| crystal | space group | case | experiment | method | remark | result |
|---|---|---|---|---|---|---|
| ordered In₀.₂₅Ga₀.₇₅S | P3m1, No. 156 | at the lattice parameters of InGa₃Se₄ | - | PBE+D3(BJ) | - | G_Hill 12.27 GPa; VRH-averaged elastic modulus E 27.70 GPa; c11 68.78 GPa; c12 11.88 GPa; c13 0.28 GPa |
| In2B4N5As | P3m1 | - | - | PBE+D3(BJ) | doubtful: the k-mesh, or the interpolation on it, may be too coarse | DOS within ~0.4 eV of EF 0.199 states/eV per atom |
| ordered In₀.₅GaAl₀.₅O₃ | R3, No. 146 | - | - | SevenNet-l3i5 (machine-learned potential) | - | heat of formation -2.0 eV per atom |
| As₂In₃P | C222, No. 21 | - | As2In3P (alloy, F-43m): band gap = 0.7 eV (0 K, transmission edge and photoluminescence) | HSE06 | - | calculated band gap Eg 0.7 eV |
| CdSn2MgO4 | Pmm2 | at 6 GPa | - | r2SCAN+D3(BJ) | - | DOS within ~0.2 eV of EF 0.100 states/eV per atom |
| rock-salt CaSe | Fm3̄m, No. 225 | - | smallest direct gap = 4.9 eV | GW (G0W0 from PBE) | - | calculated lowest direct band-gap energy E_dir 4.694 eV |
| ScY | P6̄m2, No. 187 | ε_biax = -1.2% in the (0001) plane | - | PBE | - | softest optical mode frequency at q = 0 (negative if unstable) 108.5 cm⁻¹ |
| zinc-blende GaN | F4̄3m, No. 216 | - | density = 6.095 g/cm³ (zincblende), a = 4.52 Å (3C, 298 K) | PBEsol | - | D_calc 6.117 g cm⁻³; average nearest-neighbor distance 1.947 Å; lattice parameter a 4.497 Å; mean N-site bond distance (CN = 4) 1.947 Å |
| NbW3CrN5 | P3m1 | - | - | PBE | - | lattice parameter a 2.868 Å; lattice constant c 14.12 Å; D_calc 12.65 g cm⁻³; average nearest-neighbor distance 2.157 Å |
| ordered PbS₀.₂₅Se₀.₅Te₀.₂₅ | Pmm2, No. 25 | P = 4.5 GPa | - | PBEsol | - | volume per atom 27 A^3/atom |
| MoSSe | P3m1, No. 156 | +3% biaxial strain parallel to (0001), zero out-of-plane strain | - | PBE+D3(BJ) | - | average nearest-neighbor distance 2.476 Å; min. Se–1NN distance 2.533 Å; distance from Se to its farthest first-shell neighbor 2.541 Å |
| berndtite (S₂Sn) | P3̄m1, No. 164 | - | - | r2SCAN+D3(BJ) | - | volume per atom 23 A^3/atom |